Relaxed structures from a DFT study of Nb on Cd's site in CdSe (P63mc)

They can include metastable forms and reference structures, such as a clean host or a free molecule. Learned potentials proposed many of the starting structures, and made any amorphous part.

A periodic cell (Cd23NbSe24, charge -1, net moment 2 μB), relaxed in HSE06:
48
Lattice="8.6326 0 -7.0431 -4.3163 7.476 -7.0431 4.3163 7.476 7.0431" pbc="T T T"
Cd 4.317 4.986 -10.553
Cd 6.442 8.764 -10.604
Se 6.446 8.757 -7.96
Se 4.295 4.969 -7.909
Se 2.161 8.72 -7.949
Cd 4.31 2.483 -7.021
Cd 2.145 6.234 -7.04
Cd 6.4 6.288 -7.037
Cd 0.018 9.949 -7.039
Cd 4.301 9.982 -7.028
Cd 8.614 9.95 -7.031
Se 8.625 2.505 -4.595
Se 4.323 2.504 -4.378
Se -2.158 6.245 -4.371
Se 2.158 6.241 -4.39
Se 6.475 6.237 -4.398
Se 0.004 9.974 -4.398
Se 4.321 9.969 -4.386
Se 8.645 9.967 -4.38
Se 6.487 13.712 -4.406
Cd 6.503 1.259 -3.556
Cd 0.005 5.005 -3.507
Cd 4.321 5.002 -3.507
Cd 8.624 4.953 -3.545
Cd 2.159 8.729 -3.501
Cd 6.481 8.723 -3.505
Cd 10.801 8.738 -3.482
Cd 0.019 12.461 -3.506
Cd 4.338 12.463 -3.51
Se 2.168 1.163 -0.861
Se 4.273 4.965 -0.858
Se 8.622 4.986 -0.9
Se 2.142 8.699 -0.855
Se 6.484 8.693 -0.861
Se -0.012 12.443 -0.863
Se 4.33 12.421 -0.867
Se -0.061 5.009 -0.833
Se 10.868 8.774 -0.814
Nb 0.089 2.525 -0.151
Cd 6.454 6.195 0.003
Cd 10.779 6.228 -0.011
Cd 4.32 9.933 0.01
Cd 2.168 13.615 0.034
Cd 2.144 6.229 0.059
Se 2.163 6.241 2.698
Se 6.49 6.223 2.652
Se 4.329 9.979 2.676
Cd 6.491 8.71 3.514

A periodic cell (Cd23NbSe24, charge +3), relaxed in DD-RSH-CAM:
48
Lattice="8.6326 0 -7.0431 -4.3163 7.476 -7.0431 4.3163 7.476 7.0431" pbc="T T T"
Cd 2.062 8.648 -10.545
Se 4.301 4.98 -7.931
Se 2.159 8.722 -7.94
Se 6.468 8.737 -7.939
Nb 8.626 2.489 -7.05
Cd 4.206 2.562 -6.976
Cd 2.155 6.236 -7.016
Cd 6.352 6.29 -7.02
Cd 0.104 10.045 -7.011
Cd 4.31 9.972 -7.016
Cd 8.632 9.958 -7.01
Cd 6.476 13.575 -7.017
Se 8.642 2.485 -4.638
Se 4.32 2.517 -4.357
Se -2.17 6.221 -4.353
Se 6.465 6.236 -4.418
Se 2.156 6.254 -4.373
Se 0.015 9.981 -4.41
Se 4.32 9.975 -4.392
Se 8.623 9.957 -4.368
Se 6.484 13.702 -4.415
Cd 0.023 4.966 -3.655
Cd 4.31 5.024 -3.523
Cd 8.608 5.1 -3.506
Cd -2.029 8.676 -3.498
Cd 2.176 8.741 -3.508
Cd 6.457 8.727 -3.515
Cd 4.335 12.448 -3.509
Cd 8.613 12.439 -3.521
Cd 0.04 12.451 -3.508
Se 4.317 4.994 -0.89
Se 8.617 4.979 -0.9
Se 2.129 8.699 -0.867
Se 6.497 8.699 -0.872
Se 0.002 12.448 -0.876
Se 4.32 12.485 -0.867
Se 1.968 1.347 -0.797
Se 0 4.769 -0.802
Se 10.96 8.828 -0.796
Cd 4.316 9.961 -0.06
Cd 6.473 6.227 0.032
Cd 2.271 6.277 0.075
Cd 2.149 13.572 0.072
Se 4.317 9.96 2.613
Se 2.177 6.207 2.692
Se 6.496 6.22 2.675
Cd 2.16 8.73 3.393
Cd 6.465 8.713 3.391

A periodic cell (Cd23NbSe24, charge +2, net moment 1 μB), relaxed in DD-RSH-CAM:
48
Lattice="8.6326 0 -7.0431 -4.3163 7.476 -7.0431 4.3163 7.476 7.0431" pbc="T T T"
Cd 2.136 8.684 -10.566
Se 4.294 4.977 -7.915
Se 2.152 8.727 -7.939
Se 6.456 8.726 -7.931
Cd 4.256 2.535 -6.975
Cd 2.146 6.238 -7.021
Cd 6.388 6.259 -7.022
Cd 4.304 9.978 -7.017
Cd 8.621 9.953 -7.013
Cd 6.476 13.637 -7.023
Se 8.652 2.489 -4.571
Se 2.154 6.244 -4.375
Se 6.472 6.233 -4.403
Se 0.014 9.979 -4.409
Se 4.322 9.976 -4.385
Se 8.635 9.957 -4.371
Se 6.482 13.704 -4.405
Se 4.322 2.502 -4.344
Se -2.158 6.218 -4.347
Cd 0.026 4.963 -3.58
Cd 4.314 5.013 -3.519
Cd 8.627 5.048 -3.52
Cd -2.066 8.695 -3.506
Cd 2.172 8.734 -3.51
Cd 6.47 8.725 -3.511
Cd 8.619 12.443 -3.512
Cd 0.024 12.454 -3.504
Cd 4.329 12.457 -3.503
Se 4.315 4.994 -0.879
Se 8.625 4.991 -0.894
Se 2.13 8.695 -0.865
Se 6.498 8.711 -0.864
Se -0.009 12.446 -0.866
Se 4.306 12.475 -0.86
Se 2.023 1.289 -0.773
Se -0.041 4.831 -0.814
Se 10.91 8.826 -0.833
Nb 0 2.491 -0.011
Cd 4.367 2.54 0.012
Cd 6.471 6.233 0.034
Cd 4.314 9.958 -0.039
Cd 2.222 6.248 0.053
Cd 2.139 13.617 0.064
Se 4.323 9.962 2.628
Se 2.173 6.223 2.679
Se 6.486 6.233 2.681
Cd 2.17 8.732 3.466
Cd 6.465 8.723 3.466

A periodic cell (Cd23NbSe24, charge +1, net moment 2 μB), relaxed in DD-RSH-CAM:
48
Lattice="8.6326 0 -7.0431 -4.3163 7.476 -7.0431 4.3163 7.476 7.0431" pbc="T T T"
Se 4.303 4.977 -7.916
Se 2.153 8.726 -7.934
Se 6.464 8.719 -7.939
Cd 4.29 2.506 -7.012
Cd 2.151 6.234 -7.032
Cd 6.439 6.238 -7.047
Cd 4.313 9.968 -7.028
Cd 8.627 9.952 -7.033
Cd 6.475 13.67 -7.042
Se 8.636 2.496 -4.514
Se 4.317 2.498 -4.373
Se -2.154 6.227 -4.37
Se 2.156 6.24 -4.386
Se 6.474 6.235 -4.41
Se 0.007 9.975 -4.402
Se 4.322 9.976 -4.388
Se 8.637 9.963 -4.386
Se 6.484 13.71 -4.406
Cd 6.467 1.235 -3.53
Cd 0.015 4.976 -3.54
Cd 4.317 5.001 -3.523
Cd 8.626 5.01 -3.532
Cd -2.133 8.722 -3.535
Cd 2.165 8.73 -3.513
Cd 6.476 8.723 -3.517
Cd 0.019 12.456 -3.51
Cd 4.328 12.467 -3.516
Cd 8.629 12.452 -3.518
Se 4.314 4.982 -0.878
Se 8.629 4.981 -0.893
Se 2.148 8.7 -0.866
Se 6.486 8.711 -0.869
Se 0 12.448 -0.867
Se 4.306 12.471 -0.868
Se 2.075 1.281 -0.832
Se 0 4.895 -0.839
Se 10.852 8.761 -0.843
Nb -0.012 2.488 -0.025
Cd 4.334 2.508 0.006
Cd 2.187 6.228 0.033
Cd 6.471 6.223 0.014
Cd 4.316 9.964 -0.021
Cd 2.146 13.671 0.035
Se 4.324 9.969 2.641
Se 2.17 6.228 2.671
Se 6.482 6.235 2.66
Cd 2.168 8.732 3.495
Cd 6.471 8.721 3.507

A periodic cell (Cd23NbSe24, net moment 3 μB), relaxed in DD-RSH-CAM:
48
Lattice="8.6326 0 -7.0431 -4.3163 7.476 -7.0431 4.3163 7.476 7.0431" pbc="T T T"
Cd 4.313 4.985 -10.559
Cd 6.44 8.756 -10.604
Se 2.169 8.72 -7.95
Se 6.439 8.766 -7.953
Se 4.289 4.978 -7.913
Cd 4.328 2.488 -7.032
Cd 2.141 6.235 -7.04
Cd 6.391 6.296 -7.031
Cd 0.014 9.941 -7.048
Cd 8.613 9.946 -7.033
Cd 4.297 9.992 -7.031
Se 8.631 2.514 -4.561
Se 4.322 2.503 -4.384
Se -2.158 6.236 -4.371
Se 2.153 6.241 -4.388
Se 6.468 6.246 -4.388
Se 0.003 9.968 -4.402
Se 4.318 9.971 -4.387
Se 8.642 9.964 -4.382
Se 6.481 13.713 -4.406
Cd 6.507 1.263 -3.563
Cd 0.003 5.009 -3.485
Cd 4.316 4.998 -3.515
Cd 8.624 4.962 -3.545
Cd 2.16 8.729 -3.507
Cd 6.479 8.731 -3.501
Cd 10.795 8.726 -3.476
Cd 0.01 12.456 -3.514
Cd 4.332 12.465 -3.516
Se 2.203 1.123 -0.867
Se 4.271 4.964 -0.864
Se 8.625 4.997 -0.894
Se 2.152 8.714 -0.858
Se 6.486 8.701 -0.854
Se -0.015 12.437 -0.869
Se 4.336 12.408 -0.869
Se -0.079 5.03 -0.823
Se 10.864 8.775 -0.819
Nb 0.119 2.517 -0.14
Cd 2.132 6.233 0.034
Cd 6.45 6.2 -0.005
Cd 10.788 6.246 -0.016
Cd 4.326 9.931 0.032
Cd 2.169 13.592 0.038
Se 6.481 6.215 2.642
Se 2.162 6.238 2.678
Se 4.33 9.978 2.698
Cd 6.499 8.701 3.517

A periodic cell (Cd23NbSe24, charge -1), relaxed in DD-RSH-CAM:
48
Lattice="8.6326 0 -7.0431 -4.3163 7.476 -7.0431 4.3163 7.476 7.0431" pbc="T T T"
Cd 6.427 8.766 -10.616
Se 2.183 8.722 -7.957
Se 6.472 8.717 -7.964
Se 4.297 4.962 -7.93
Cd 6.428 6.245 -7.062
Cd 0.023 9.937 -7.058
Cd 6.467 13.654 -7.056
Cd 4.314 2.477 -7.008
Cd -2.148 6.235 -7.031
Cd 2.156 6.245 -7.045
Cd 4.327 9.955 -7.024
Cd 8.618 9.954 -7.05
Se 8.638 2.533 -4.668
Se 4.327 2.494 -4.365
Se -2.171 6.243 -4.389
Se 2.167 6.246 -4.398
Se 6.47 6.234 -4.423
Se 0.004 9.961 -4.406
Se 4.317 9.974 -4.39
Se 8.624 9.968 -4.403
Se 6.476 13.726 -4.415
Cd 6.543 1.287 -3.563
Cd 8.619 4.977 -3.562
Cd 0.003 5.006 -3.55
Cd 4.317 4.996 -3.509
Cd 2.157 8.731 -3.5
Cd 6.47 8.72 -3.523
Cd 0.021 12.443 -3.527
Cd 4.343 12.464 -3.508
Cd 8.62 12.464 -3.531
Se 2.069 1.3 -0.869
Se -0.005 4.927 -0.865
Se 4.31 4.966 -0.865
Se 8.624 4.959 -0.92
Se 2.148 8.698 -0.86
Se 6.496 8.694 -0.884
Se 10.854 8.73 -0.859
Se 0.019 12.451 -0.881
Se 4.314 12.456 -0.869
Nb -0.027 2.515 -0.15
Cd 2.164 6.22 0.043
Cd 6.472 6.206 0.002
Cd 4.329 9.943 -0.018
Se 6.494 6.22 2.65
Se 4.321 9.976 2.638
Se 2.167 6.241 2.69
Cd 2.154 8.749 3.514
Cd 6.479 8.716 3.502

A periodic cell (Cd23NbSe24, charge -1, net moment 2 μB), relaxed in DD-RSH-CAM:
48
Lattice="8.6326 0 -7.0431 -4.3163 7.476 -7.0431 4.3163 7.476 7.0431" pbc="T T T"
Cd 4.314 4.986 -10.556
Cd 6.437 8.764 -10.611
Se 2.167 8.72 -7.957
Se 6.435 8.769 -7.961
Se 4.285 4.972 -7.911
Cd 4.324 2.483 -7.027
Cd 2.139 6.236 -7.041
Cd 6.38 6.303 -7.031
Cd 0.015 9.938 -7.043
Cd 8.611 9.945 -7.031
Cd 4.294 9.992 -7.027
Se 8.634 2.51 -4.601
Se 4.323 2.505 -4.38
Se -2.159 6.241 -4.37
Se 2.157 6.243 -4.39
Se 6.47 6.244 -4.39
Se 0.006 9.972 -4.399
Se 4.32 9.97 -4.385
Se 8.645 9.965 -4.38
Se 6.484 13.713 -4.408
Cd 6.514 1.266 -3.57
Cd 8.623 4.95 -3.553
Cd 0.005 5.013 -3.492
Cd 4.317 5.001 -3.507
Cd 2.16 8.73 -3.5
Cd 6.48 8.729 -3.499
Cd 10.798 8.734 -3.468
Cd 0.017 12.46 -3.51
Cd 4.337 12.464 -3.511
Se 2.199 1.122 -0.864
Se 4.262 4.959 -0.859
Se 8.622 4.993 -0.903
Se 2.147 8.705 -0.853
Se 6.487 8.693 -0.853
Se -0.017 12.436 -0.866
Se 4.336 12.402 -0.867
Se -0.082 5.041 -0.83
Se 10.875 8.78 -0.811
Nb 0.128 2.534 -0.172
Cd 6.446 6.191 -0.004
Cd 10.782 6.244 -0.017
Cd 4.324 9.924 0.032
Cd 2.169 13.587 0.039
Cd 2.13 6.23 0.054
Se 6.489 6.217 2.644
Se 2.163 6.243 2.695
Se 4.332 9.98 2.699
Cd 6.499 8.703 3.52
